VMo2S3Se3 (P3m1) by TASK => degree of spin polarisation around E_F 38.83 %
GeSi5 (C2/m), lattice fixed to that of SnSi5 by optB88-vdW => theoretical bandgap energy 0.81 eV
RbHgScF6 (P312), [11-20] axis strained uniaxially by -2.4% by SOGGA11-X => theoretical bandgap energy 7.73 eV
MgLaZnIn2 (I-4m2) by DFT (PBEsol) => lowest optical-branch frequency at the BZ center (negative for an imaginary mode) 51.13 cm⁻¹, phonon-induced electrical resistivity parallel to the basal plane at room temperature 20.95 uOhm cm, phonon-limited resistivity along the c axis at room temperature 44.57 uOhm cm, electron-phonon coupling constant λ 0.294, electron mean free path (EMFP) at room temperature 11.43 nm
Hf2GeS4Se2 (Cm), -1.5% axial strain along [010] at fixed cross-section by r2SCAN+rVV10 => strain energy per atom 2.393 meV atom⁻¹, uniaxial tensile stress (negative in compression) -2.215 GPa
RbHS (Cmcm), -2% (001) biaxial strain by r2SCAN+D3(BJ) => lowest optical-branch frequency at the BZ center (negative for an imaginary mode) 52.30 cm⁻¹, average high-frequency dielectric constant 2.805, zero-frequency electronic refractive index (directional average) 1.675
Ti4TaPd3 (P4/mmm) by HISS => density of states within about 0.2 eV of the Fermi energy 0.751 states/eV per atom
LiIrS2 (P6_3/mmc) by TPSS (remark: doubtful: it includes the strain energy of another functional's geometry) => formation energy from the elements -0.60 eV per atom
Ba4Cd2Sb3P (Cm), lattice fixed to that of Ba4Zn2Sb3P by DFT (PBEsol) (remark: without LO-TO splitting) => maximum zone-center phonon frequency (no LO-TO splitting) 251 cm⁻¹
scheelite-type LuVO4 (I4_1/a) by optB88-vdW => theoretical bandgap energy 2.70 eV [experiment: LuVO4 (I41/amd): band gap = 3.79 eV (normal-incidence reflectance maximum)]
Ga (Cmcm) by r2SCAN meta-GGA (remark: without LO-TO splitting) => maximum zone-center phonon frequency (no LO-TO splitting) 188 cm⁻¹ [experiment: Ga (Cmce): highest zone-centre phonon = 246 cm⁻¹ (Raman scattering)]
MgCd3S2Se2 (R3m), pressure: 3 GPa by r2SCAN+D3(BJ)-ATM => average high-frequency dielectric constant 5.430, zero-frequency electronic refractive index (directional average) 2.330